Co2IrPt in R-3m by DFT (PBEsol) -> volume 12.8 Å³/atom
ordered Sn0.3Ge0.3Si0.4 in Imm2 by DFT (PBEsol) (remark: doubtful: it relaxed to a cell whose proportions differ from the given one's by over 8%) -> volume 24.8 Å³/atom
Cr4V5Zn in P4/mmm by r2SCAN meta-GGA -> volume 12.5 Å³/atom
Ge4HfIr2Ni4Ti in I4mm by optPBE-vdW -> volume 14.4 Å³/atom
CdPb2Se2Te in P-3m1 by MACE-MPA-0 (machine-learned potential) -> volume 29.4 Å³/atom
Sr4GaBi in C2/c by r2SCAN meta-GGA -> volume 40.5 Å³/atom
AgAlTe2 in P21/c by DFT (PBEsol) -> volume 28.9 Å³/atom; vs experiment: AgAlTe2 (I-42d): volume 29.31 Å³/atom (diffraction)
Ag3O4Sb in P-43n by DFT (PBEsol) -> volume 14.9 Å³/atom
Ti3Al in P63/mmc by PET-OMAD-S (machine-learned potential) -> volume 16.1 Å³/atom; vs experiment: volume 16.72 Å³/atom (300 K, diffraction)
Fr3KBrCl3 in Amm2 by DFT (PBEsol) -> volume 41.7 Å³/atom
ordered WTe2.5Se0.5 in P1 by rVV10 -> volume 26.3 Å³/atom
Al2Ta3 in P4/mbm by r2SCAN meta-GGA -> volume 16.8 Å³/atom
Ga3MgPt in I4mm by MACE-MPA-0 (machine-learned potential) -> volume 18.2 Å³/atom
AsBiCl2Te2 in Cm by PET-MAD-S 1.6+D3(BJ) (machine-learned potential) -> volume 30.3 Å³/atom
Yb2Ni4AsP3 in Amm2 by MACE-MPA-0 (machine-learned potential) -> volume 14.6 Å³/atom
Co3Si in I4/mmm by SevenNet-0 (machine-learned potential) -> volume 10.7 Å³/atom
CdCuMgO6Zn3 in P3 by DFT (PBEsol) -> volume 12.4 Å³/atom
HfZrCo2Ni2In2 in P-4m2 by DFT-LDA (remark: doubtful) -> volume 14.4 Å³/atom
CoInNi2Sb in P-6m2 by r²SCAN+rVV10 -> volume 15.1 Å³/atom
ordered Sn0.5Ge0.25Si0.25 in Ama2 by DFT (PBEsol) -> volume 27.8 Å³/atom
Ga2S2Se3 in Cm by DFT (PBEsol) -> volume 22.5 Å³/atom
Pb3ZnSSe3 in Amm2 by PET-OMAD-S (machine-learned potential) -> volume 26.9 Å³/atom
Fe3TaV2 in P4/mmm by r2SCAN meta-GGA -> volume 12.3 Å³/atom
α-cristobalite GeO2 in P41212 by DFT (PBEsol) -> volume 14.9 Å³/atom; vs experiment: GeO2 (P42/mnm): volume 9.26 Å³/atom (diffraction)
NiAgCu2Al6 in Cm by r2SCAN meta-GGA -> volume 15.0 Å³/atom
MnSe4Sn4Te in I4/m by MACE-MPA-0 (machine-learned potential) -> volume 27.3 Å³/atom
Cu2Ag3 in C2/m by EAM (force field) (remark: doubtful: it relaxed to a cell whose proportions differ from the given one's by over 8%) -> volume 15.4 Å³/atom
C2OSZr4 in C2/m by r2SCAN meta-GGA -> volume 14.1 Å³/atom
As2Ga4NP in I-42m by r2SCAN meta-GGA -> volume 18.7 Å³/atom
Ge3Ni2RhSc3 in Amm2 by r2SCAN meta-GGA -> volume 15.7 Å³/atom
CaGeO3 in I4/mcm by r2SCAN meta-GGA -> volume 10.4 Å³/atom; vs experiment: CaGeO3 (Pnma): volume 10.32 Å³/atom (diffraction)
NbW2Mo4 in I4mm by DFT (PBEsol) -> volume 15.7 Å³/atom